Computed values

| Compound | Space group | System | Functional | Remark | Result | experimental value |
|---|---|---|---|---|---|---|
| tetragonal Fe9PtPd2 intermetallic | P4/mmm, No. 123 | (001) biaxial strain, ε = +1% | DFT-PBEsol | - | computed bandgap energy 0.00 eV | - |
| monoclinic HfZrN2O | Cm, No. 8 | - | mBJ | - | harmonic average of the effective mass of holes over crystal directions 1.086 m₀ | - |
| tetragonal titanium vanadium oxide TiVO4 | P-421m, No. 113 | -3% [001] uniaxial strain, lateral dimensions fixed | WC | - | density of states N(E) averaged over approximately E_F ± 0.4 eV 0.372 states/eV per atom; spin polarization ratio near the Fermi energy 78.25 %; maximum local spin moment 0.839 μ_B | - |
| L1₀-ordered AuAg | - | under uniaxial strain of +1.5% in the [100] direction | DFT-PBE | without LO-TO splitting | highest-frequency Γ mode without LO–TO splitting 146 1/cm | - |
| Bi4SbO4Br | C2/m | - | MACE-MPA-0 (machine-learned potential) | - | mean atomic volume 20.5 Å³ per atom | - |
| fluorite-type Al2Cu | - | (111) biaxial strain, ε = -0.5% | PET-MAD-S 1.6 (machine-learned potential) | - | mean atomic volume 15.8 Å³ per atom | unstrained Al2Cu (I4/mcm): volume = 14.96 Å³/atom (diffraction) |
| TaW3 | Ama2 | - | DFT-PBE | - | ΔE_f 0.04 eV/atom | - |
| hexagonal AsVSe4 | P-6m2, No. 187 | - | PBE+D3(BJ) | - | ΔE_f -0.25 eV/atom | - |
| tetragonal hafnium silicide HfSi2 | I4/mmm, No. 139 | - | rev-vdW-DF2 | - | ΔE_f -0.32 eV/atom | - |
| δ-AuSn | P63/mmc | +3% biaxial strain in the (10-10) plane, other dimensions held | DFT-PBE | - | density of states N(E) averaged over approximately E_F ± 0.2 eV 0.346 states/eV per atom; mean Fermi speed 11.01 10⁵ m/s | - |
| trigonal niobium molybdenum nitride NbMoN2 | P-3m1, No. 164 | - | SevenNet-l3i5 (machine-learned potential) | - | mean atomic volume 10.9 Å³ per atom | - |
| orthorhombic Pb2Si2CGe3 | Cmm2, No. 35 | - | SevenNet-l3i5 (machine-learned potential) | without LO-TO splitting | highest-frequency Γ mode without LO–TO splitting 823 1/cm | - |
| rhombohedral ordered AlP0.25As0.75 | R3m, No. 160 | - | DFT-PBE | - | ΔE_f -0.52 eV/atom | - |
| hexagonal AuCdSn2 intermetallic | P-6m2, No. 187 | P-6m2 configuration, 75% heteroatomic pairs | PET-OMAD-S (machine-learned potential) | - | mean atomic volume 24.3 Å³ per atom | - |
| tetragonal In4NPAs2 | P-42m, No. 111 | pressure: 2 GPa | DFT-r2SCAN | doubtful | density of states N(E) averaged over approximately E_F ± 0.2 eV 0.034 states/eV per atom | - |
| hexagonal Sn2CS | P63/mmc, No. 194 | - | DFT-PBE | doubtful: it includes the strain energy of another functional's geometry | ΔE_f 0.66 eV/atom | - |